PET-OMat-S (machine-learned potential) gives tetragonal W2Ni (I4/mcm, No. 140) (remark: without LO-TO splitting) a highest Γ-point phonon frequency of 359 cm^-1.
r²SCAN+rVV10 gives monoclinic SiS2 (silicon(IV) sulfide) (P2_1/c, No. 14) (remark: without LO-TO splitting) a highest Γ-point phonon frequency of 632 cm^-1. When SiS2 (bulk chain structure of edge-sharing tetrahedra, Ibam) is measured, the highest zone-centre phonon is 630 cm⁻¹ (Raman).
PET-OMat-S (machine-learned potential) predicts that monoclinic NiCu4Ag2In2 (C2/m, No. 12) (remark: without LO-TO splitting) has a highest Γ-point phonon frequency of 207 cm^-1.
PET-OMAD-S+D3(BJ) (machine-learned potential) predicts that triclinic C32H30O8S2 (P-1, No. 2) (P = 1 GPa) (remark: without LO-TO splitting) has a highest Γ-point phonon frequency of 3118 cm^-1.